Within GGA-PBEsol, Zr6InSi (space group P-6m2) is found to have a formation energy of -0.34 eV/atom. Within MACE-MPA-0 (machine-learned potential), C4NbTa4 (space group I4/m, #87) is found to have a formation energy of -0.66 eV/atom. Within MACE-MPA-0 (machine-learned potential), N8Ta5Zr3 (space group Amm2, #38) (at the lattice parameters of Ta5Nb3N8) is found to have a bulk modulus of 363 GPa. Sc2TiVO6 (space group R3) was studied in MACE-MPA-0 (machine-learned potential) (remark: not the ground state), where its shear modulus (Hill average) equals 76.84 GPa, its Young's modulus (Hill average) equals 199.9 GPa, its elastic constant C11 equals 282.2 GPa, its elastic constant C12 equals 133.1 GPa, its elastic constant C13 equals 111.6 GPa and its elastic constant C33 equals 235.6 GPa. Within rMS-RPBEl, La4ScGa3O12 (space group P-1) (on the lattice of La4AlGa3O12) is found to have a calculated band gap of 4.87 eV. Within GGA-PBEsol, NRhSr2Zn (space group P4/mmm, #123) is found to have a calculated band gap of 0.00 eV. B2CSe (space group I-42d) was studied in DD-RSH-CAM, where its calculated band gap equals 1.65 eV. Within optPBE-vdW, Au2Se5Sr2Ti (space group C2/m, #12) is found to have a density of states within about 0.2 eV of the Fermi level of 0.222 states/eV per atom. When Ag2CdS4Si (Pmn21) is measured, the band gap is 2.56 eV (powder, diffuse reflectance). Ag2CdS4Si (space group I-42m, #121) was studied in LC-ωPBE, where its calculated smallest direct gap equals 7.181 eV. Within GGA-PBEsol, AgF2H (space group R-3m) is found to have a static dielectric constant of 7.2. Pd3PtNi6 (space group Pm) (Pm order with 18% unlike pairs) was studied in r2SCAN+rVV10 (remark: doubtful: it includes the strain energy of another functional's geometry), where its energy relative to the Pm order with 54% unlike pairs equals -15.11 meV/atom. Co3Ni4RuSi4 (space group P-1, #2) (ε_biax = -2% in the (100) plane) was studied in HSE, where its calculated band gap equals 0.00 eV. Within r²SCAN, BaSrCrSnO6 (space group F-43m) (+1.5% biaxial strain in the (001) plane) is found to have a volume of 12.9 Å³/atom. CrTi2 (space group I4/mmm, #139) (ε_biax = +3% in the (001) plane) was studied in r²SCAN, where its density of states within about 0.2 eV of the Fermi level equals 1.662 states/eV per atom, its mean Fermi velocity equals 2.357 10⁵ m/s, its energy relative to the unstrained cell equals 18.18 meV/atom and its mean in-plane stress, positive in tension equals 6.368 GPa. BaP10Si7 (space group P1, #1) was studied in PET-OMat-S (machine-learned potential), where its volume equals 20.8 Å³/atom. Within r²SCAN, Fe4MnNi3 (space group Pmmm, #47) (remark: doubtful) is found to have a volume of 11.7 Å³/atom. Within PET-OMat-S (machine-learned potential), ordered Ti0.5Hf2.5Ta2 (space group P4/mmm, #123) is found to have a formation energy of 0.16 eV/atom. NaCl-type NpSe was studied in r²SCAN, where its magnetic moment equals 2.19 μB/atom. Within r²SCAN, Al3As4Ga2N (space group R3m, #160) is found to have a formation energy of -0.49 eV/atom. C6H12Cl2HgN4Se3 (space group P-1, #2) was studied in r2SCAN+D3(BJ), where its volume equals 13.2 Å³/atom. Within GGA-PBEsol, Au2Sb2Sn (space group R-3m, #166) is found to have a volume of 23.5 Å³/atom. B2Ta3 (space group P4/mbm, #127) was studied in SG4, where its density of states within about 0.2 eV of the Fermi level equals 0.261 states/eV per atom. Cd4O5Sn (space group R3m, #160) (pressurized to 8 GPa) was studied in HSE, where its calculated band gap equals 0.00 eV. Within HSE, Ag2PdSe (space group Cmcm, #63) ((001) biaxial strain, ε∥ = -2.25%, ε⊥ = 0) is found to have a calculated band gap of 0.00 eV.